DFT results

rhombohedral Ga₂In₃P₃As₂ (space group R3m) was studied in MACE-MPA-0 (machine-learned potential), where its K_0 equals 65 GPa. orthorhombic ordered In₀.₅Al₀.₅N (space group Pmn2₁) was studied in PBE, where its K_0 equals 152 GPa. Within SevenNet-l3i5 (machine-learned potential), orthorhombic lanthanum scandium sulfide (La₂ScS₃) (space group Immm) is found to have a K_0 of 90 GPa. orthorhombic ordered Hf₀.₂₅Zr₀.₇₅N (space group Imm2) was studied in PBEsol, where its K_0 equals 268 GPa. Within MACE-MPA-0 (machine-learned potential), cubic Tc-Ni compound TcNi₃ (space group Pm-3m) is found to have a K_0 of 197 GPa. cubic GaAs was studied in PET-MAD-S 1.6 (machine-learned potential), where its K_0 equals 63 GPa. Experimentally, it has a bulk modulus of 75.3 GPa (293 K). Within PET-OMat-S (machine-learned potential), orthorhombic NbTaAsP (space group Imm2) is found to have a K_0 of 182 GPa. rhombohedral gallium indium oxide (GaInO₃) (space group R-3) was studied in MACE-MPA-0+D3(BJ) (machine-learned potential), where its K_0 equals 180 GPa. Within MEAM (force field), tetragonal Mn-Fe-Ni compound MnFeNi₂ (space group I-4m2) is found to have a K_0 of 167 GPa. tetragonal In₄As₂PSb (space group I-4) was studied in PBE+D3(BJ), where its K_0 equals 52 GPa. hexagonal ordered AlAs₀.₇₅P₀.₂₅ (space group P6₃mc) was studied in PET-OMat-S (machine-learned potential), where its K_0 equals 69 GPa. Within SevenNet-0 (machine-learned potential), monoclinic Ru-Pt-Rh-Ni compound RuPt₂RhNi₂ (space group C2) is found to have a K_0 of 256 GPa. Within PET-OMat-S (machine-learned potential), monoclinic yttrium scandium indium nitride (Y₂Sc₂InN₅) (space group C2/m) is found to have a K_0 of 165 GPa. rhombohedral SnZn₂SiO₆ (space group R-3) was studied in MACE-MPA-0 (machine-learned potential), where its K_0 equals 158 GPa. cubic SnRb₂I₆ was studied in PET-OMat-S (machine-learned potential), where its K_0 equals 7 GPa. cubic perovskite SrNbO3 (space group Pm-3m) was studied in r2SCAN, where its K_0 equals 190 GPa. Within SevenNet-l3i5 (machine-learned potential), tetragonal YPO₄ is found to have a K_0 of 134 GPa. In the lab, it shows a bulk modulus of 149 GPa (zircon, 300 K, synchrotron powder XRD). triclinic PbSnSi₃Ge₅ (space group P1) was studied in GFN1-xTB (tight binding), where its K_0 equals 70 GPa. cubic zirconium nickel germanide (Zr₄Ni₇Ge₆) (space group Im-3m) was studied in SevenNet-l3i5 (machine-learned potential), where its K_0 equals 155 GPa. Within r2SCAN+D3(BJ), monoclinic indium aluminum gallium nitride (InAlGaN₃) (space group Cc) is found to have a K_0 of 185 GPa. monoclinic LiAsSe₂ (space group C2/m) was studied in PBEsol, where its K_0 equals 30 GPa. Within PET-OMAD-S (machine-learned potential), monoclinic Al₂GaIn₂PAs₄ (space group Cm) is found to have a K_0 of 63 GPa. Within PBE, tetragonal strontium lead titanium oxide (SrPb₂Ti₃O₉) (space group P4mm) is found to have a K_0 of 60 GPa. Within SevenNet-l3i5 (machine-learned potential), orthorhombic ordered Cd₀.₂₅Zn₀.₇₅O (space group Amm2) is found to have a K_0 of 108 GPa.